{"formula": "Heusler Cu2ZrAl", "sg": "Fm-3m", "xc": "RPBE", "lattice parameter a [Å]": 6.3019, "measured": "a = 6.216 Å"}
{"formula": "polar orthorhombic (Pca21) HfO2 with Ba on 6.25% of the cation sites and compensating vacancies on 3.12% of the O sites", "case": "stress-free, one quasi-random Hf30Ba2O62 cell", "xc": "DFT-LDA", "remark": "not checked against measurements", "lattice parameter a [Å]": 5.226, "unit-cell edge b [Å]": 4.973, "c-axis lattice parameter [Å]": 5.054}
{"formula": "zb-Al0.67Sc0.33N:La with La on 12.5% of cation sites", "case": "zero stress, one Al26Sc16La6N48 special quasirandom structure (SQS)", "xc": "r2SCAN+rVV10", "remark": "not checked against measurements", "lattice parameter a [Å]": 4.670}
{"formula": "beta1-Cu3Al", "sg": "Fm-3m", "xc": "RPBE", "remark": "the lattice has imaginary phonons at 295 K in one or more functionals", "lattice parameter a [Å]": 5.9156, "measured": "a = 5.832 Å (Fe3Al type (D0_3))"}
{"formula": "rock salt AlN with Ca on 33.3% of the cation sites and V on 16.7% of the cation sites", "case": "stress-free, one quasi-random Al24Ca16V8N48 cell", "xc": "DFT-LDA", "remark": "not checked against measurements", "lattice parameter a [Å]": 4.370}
{"formula": "perovskite SrTiO3 with 1 Ga for Ti and 1 interstitial H in 4 formula units", "case": "lowest arrangement found, stress-free, space group Pm, pseudocubic axes a ≤ b ≤ c", "xc": "DFT (PBEsol)", "remark": "not checked against measurements", "lattice parameter a [Å]": 3.862, "cell parameter along the b axis [Å]": 3.927, "c-axis lattice constant [Å]": 3.940, "cell volume divided by the number of formula units [Å^3]": 59.75, "average cation–anion–cation bond angle between linked octahedra [°]": 169.4, "greatest deviation of any interaxial angle from 90° [°]": 0.2}
{"formula": "W2NiB2", "sg": "Immm", "case": "lattice constants ordered as a < b < c", "xc": "r2SCAN meta-GGA", "lattice parameter a [Å]": 3.190, "unit-cell edge length b [Å]": 4.543, "c-axis lattice parameter [Å]": 7.061}
{"formula": "A15 V3As", "sg": "Pm-3n", "xc": "r2SCAN meta-GGA", "lattice parameter a [Å]": 4.704, "measured": "a = 4.75 Å (A15)"}
{"formula": "Y2Ni12P7", "sg": "P-6", "xc": "r2SCAN meta-GGA", "lattice parameter a [Å]": 8.979, "c-axis lattice parameter [Å]": 3.670}
{"formula": "polar orthorhombic (Pca21) Hf0.5Zr0.5O2 with Sc on 3.12% of the cation sites and P on 3.12% of the cation sites", "case": "zero stress, one Hf15Zr15ScPO64 special quasirandom structure (SQS)", "xc": "r2SCAN+rVV10", "remark": "not checked against measurements", "lattice parameter a [Å]": 5.258, "unit-cell edge b [Å]": 5.038, "c-axis lattice parameter [Å]": 5.069}
{"formula": "Mg2Au", "sg": "Pnma", "case": "cell setting with b < a < c", "xc": "r2SCAN meta-GGA", "lattice parameter a [Å]": 6.037, "unit-cell edge length b [Å]": 4.473, "c-axis lattice parameter [Å]": 8.409, "measured": "a = 6.114, b = 4.52, c = 8.256 Å (diffraction, on the paper's own axes)"}
{"formula": "B1-phase GaN with In occupying 4.17% of cation sites", "case": "zero stress, one Ga46In2N48 special quasirandom structure (SQS)", "xc": "r2SCAN meta-GGA", "remark": "not checked against measurements", "lattice parameter a [Å]": 4.240}
{"formula": "Ruddlesden-Popper Sr2TiO4", "case": "(001) film at -1% biaxial strain, space group I4/mmm, the ideal Ruddlesden-Popper cell's axes a ≤ b", "xc": "r2SCAN+rVV10", "remark": "not checked against measurements", "lattice parameter a [Å]": 3.837, "cell parameter along the b axis [Å]": 3.837, "c-axis lattice constant [Å]": 12.640, "cell volume divided by the number of formula units [Å^3]": 93.05, "average cation–anion–cation bond angle between linked octahedra [°]": 180.0}
{"formula": "Mo2N", "sg": "I41/amd", "xc": "r2SCAN meta-GGA", "remark": "the lattice has imaginary phonons at 295 K in one or more functionals", "lattice parameter a [Å]": 4.255, "c-axis lattice parameter [Å]": 7.926, "measured": "a = 4.21, c = 8.06 Å (tetragonal)"}
{"formula": "lanthanum oxide", "sg": "P-3m1", "case": "A-type structure", "xc": "DFT (PBEsol)", "lattice parameter a [Å]": 3.904, "c-axis lattice parameter [Å]": 6.038, "measured": "a = 3.93, c = 6.139 Å (powder X-ray diffraction)"}
{"formula": "layered h-AlN (constrained flat) with 41.7% Sc on the cation sublattice and the dopants successively filling adjacent c-planes", "case": "σ = 0, Al28Sc20N48 supercell", "xc": "r2SCAN meta-GGA", "lattice parameter a [Å]": 3.511, "c-axis lattice parameter [Å]": 4.241}
{"formula": "Ruddlesden-Popper Ba2ZrO4", "case": "(001) film at 0% biaxial strain, space group I4/mmm, the ideal Ruddlesden-Popper cell's axes a ≤ b", "xc": "r2SCAN+rVV10", "remark": "not checked against measurements; functionals give different space groups", "lattice parameter a [Å]": 4.182, "cell parameter along the b axis [Å]": 4.182, "c-axis lattice constant [Å]": 13.436, "cell volume divided by the number of formula units [Å^3]": 117.51, "average cation–anion–cation bond angle between linked octahedra [°]": 180.0}
{"formula": "rutile TiO2", "case": "(101) film clamped to the lattice of IrO2, space group P21/c, the ideal rutile cell's axes", "xc": "r2SCAN+rVV10", "remark": "not checked against measurements", "lattice parameter a [Å]": 4.630, "cell parameter along the b axis [Å]": 4.474, "c-axis lattice constant [Å]": 2.959, "cell volume divided by the number of formula units [Å^3]": 30.65, "greatest deviation of any interaxial angle from 90° [°]": 0.4}
{"formula": "polar orthorhombic Hf0.5Zr0.5O2 (space group 29) with a cation-site Ti fraction of 12.5%", "case": "(001)-oriented film at 0% biaxial strain, single Hf14Zr14Ti4O64 special quasirandom structure", "xc": "r2SCAN+rVV10", "remark": "not checked against measurements", "lattice parameter a [Å]": 5.236, "unit-cell edge b [Å]": 4.996, "c-axis lattice parameter [Å]": 5.037}
{"formula": "wurtzite-type GaN with calcium substituted on 8.33% and silicon on 8.33% of the cation sites", "case": "(0001)-oriented film at +2% biaxial strain, single Ga40Ca4Si4N48 special quasirandom structure", "xc": "DFT (PBEsol)", "remark": "not checked against measurements", "lattice parameter a [Å]": 3.270, "c-axis lattice parameter [Å]": 5.155}
{"formula": "rutile TiO2 with 1 Ti replaced by Al and 1 O by F in a supercell of 8 formula units", "case": "most stable configuration found, (110)-oriented film, -2% in-plane biaxial strain, Cm symmetry, axes of the ideal rutile cell, a ≤ b", "xc": "DFT (PBEsol)", "remark": "not checked against measurements", "lattice parameter a [Å]": 4.571, "cell parameter along the b axis [Å]": 4.571, "c-axis lattice constant [Å]": 2.876, "cell volume divided by the number of formula units [Å^3]": 30.01, "greatest deviation of any interaxial angle from 90° [°]": 2.9}
{"formula": "Pca2_1 ZrO2:La with 6.25% La on the cation sublattice and 1.56% compensating plus 3.12% uncompensated V_O on the O sublattice", "case": "zero stress, one Zr30La2O61 special quasirandom structure (SQS)", "xc": "DFT (PBEsol)", "remark": "not checked against measurements", "lattice parameter a [Å]": 5.269, "unit-cell edge b [Å]": 5.075, "c-axis lattice parameter [Å]": 5.103}
{"formula": "wurtzite Al0.83Sc0.17N alloyed with Lu at 8.33% of the cation sites", "case": "zero stress, one Al36Sc8Lu4N48 special quasirandom structure (SQS)", "xc": "DFT-LDA", "remark": "not checked against measurements", "lattice parameter a [Å]": 3.217, "c-axis lattice parameter [Å]": 4.966}
{"formula": "perovskite cell of 8 BaTiO3 units with 1 of its titanium atoms replaced by tin", "case": "space group R3m, zero stress, pseudocubic axes with a ≤ b ≤ c", "xc": "DFT (PBEsol)", "remark": "not checked against measurements", "lattice parameter a [Å]": 4.008, "cell parameter along the b axis [Å]": 4.008, "c-axis lattice constant [Å]": 4.008, "cell volume divided by the number of formula units [Å^3]": 64.38, "average cation–anion–cation bond angle between linked octahedra [°]": 173.3, "greatest deviation of any interaxial angle from 90° [°]": 0.1}
{"formula": "wurtzite ZnO alloyed with Cd at 25% of the cation sites", "case": "zero stress, one Zn36Cd12O48 special quasirandom structure (SQS)", "xc": "HSE06 hybrid DFT", "remark": "not checked against measurements", "lattice parameter a [Å]": 3.341, "c-axis lattice parameter [Å]": 5.336}
{"formula": "vacancy-compensated HfO2:Al (space group Pca21, 6.25 at.% Al on a cation basis, 1.56% of O sites empty, dopants filling neighboring cation planes ⊥ c in turn)", "case": "σ = 0, Hf30Al2O63 supercell", "xc": "DFT-LDA", "remark": "not checked against measurements", "lattice parameter a [Å]": 5.167, "unit-cell edge b [Å]": 4.965, "c-axis lattice parameter [Å]": 4.989}
{"formula": "wurtzite-type GaN with lithium substituted on 4.17% and niobium on 4.17% of the cation sites", "case": "zero stress, one Ga44Li2Nb2N48 special quasirandom structure (SQS)", "xc": "DFT (PBEsol)", "remark": "not checked against measurements", "lattice parameter a [Å]": 3.198, "c-axis lattice parameter [Å]": 5.188}
{"formula": "Rh", "sg": "Fm-3m", "xc": "RPBE", "lattice parameter a [Å]": 3.854, "measured": "a = 3.796 Å (fcc, 293 K)"}
{"formula": "polar orthorhombic (Pca21) Hf0.5Zr0.5O2 with Al on 12.5% of the cation sites and W on 6.25% of the cation sites", "case": "stress-free, one quasi-random Hf13Zr13Al4W2O64 cell", "xc": "DFT-LDA", "remark": "not checked against measurements", "lattice parameter a [Å]": 5.178, "unit-cell edge b [Å]": 4.935, "c-axis lattice parameter [Å]": 4.973}
{"formula": "Mg-substituted ZnO in the layered hexagonal phase, kept flat, with Mg at 50% cation-site occupancy", "case": "in-plane cell vectors of the wurtzite phase's (0001) plane scaled by +2% biaxial strain, one special quasi-random Zn24Mg24O48 cell", "xc": "r2SCAN meta-GGA", "remark": "not checked against measurements", "lattice parameter a [Å]": 3.319, "c-axis lattice parameter [Å]": 4.498}
{"formula": "wurtzite Al0.67Sc0.33N with P on 2.08% of the anion sites", "case": "stress-free, one quasi-random Al32Sc16PN47 cell", "xc": "HSE06 hybrid DFT", "remark": "not checked against measurements", "lattice parameter a [Å]": 3.281, "c-axis lattice parameter [Å]": 5.002}
{"formula": "zb-Al0.67Sc0.33N:Ga with Ga on 8.33% of cation sites", "case": "zero stress, one Al28Sc16Ga4N48 special quasirandom structure (SQS)", "xc": "DFT-LDA", "lattice parameter a [Å]": 4.505}